Computed values

Q: What does r2SCAN meta-GGA give for Sm3BiO3 [P42/mnm]?
A: The bulk modulus is 99 GPa.

Task: estimate the r2SCAN meta-GGA result for Si<sub>2</sub>ON<sub>2</sub> [Cmc2<sub>1</sub>].
Answer: bulk modulus 136 GPa

Q: What does r2SCAN meta-GGA give for ordered MgSe<sub>0.5</sub>S<sub>0.5</sub> [R-3m]?
A: The bulk modulus is 72 GPa.

Q: What does r2SCAN meta-GGA give for Sc7O2N5 [C2/m]?
A: The bulk modulus is 207 GPa.

Task: estimate the r2SCAN meta-GGA result for Sc<sub>2</sub>MgB<sub>6</sub> [R-3m].
Answer: bulk modulus 182 GPa

Q: What does r2SCAN+rVV10 give for ordered Sn<sub>0.5</sub>Ge<sub>0.5</sub>S<sub>2</sub> [I-42m]?
A: The bulk modulus is 29 GPa.

Q: What does r2SCAN+rVV10 give for Ba<sub>2</sub>SnSbO<sub>6</sub> [R3m]?
A: The bulk modulus is 145 GPa.

Task: estimate the r2SCAN meta-GGA result for Zr<sub>4</sub>O<sub>5</sub>N<sub>2</sub> [Cc].
Answer: bulk modulus 212 GPa

Q: What does r2SCAN meta-GGA give for BOF [Pca2<sub>1</sub>]?
A: The bulk modulus is 35 GPa.

Q: What does r2SCAN+rVV10 give for Bi<sub>2</sub>O<sub>3</sub> [Fd-3m]?
A: The bulk modulus is 41 GPa.
Measurements on Bi2O3 (alpha, monoclinic, P21/c) find a bulk modulus of 85.4 GPa (powder, 300 K, high-pressure synchrotron XRD).

Q: What does r2SCAN meta-GGA give for HfZrNbAl [Amm2]?
A: The bulk modulus is 122 GPa.

Q: What does r2SCAN meta-GGA give for LiMgB3C3 [P6322]?
A: The bulk modulus is 166 GPa.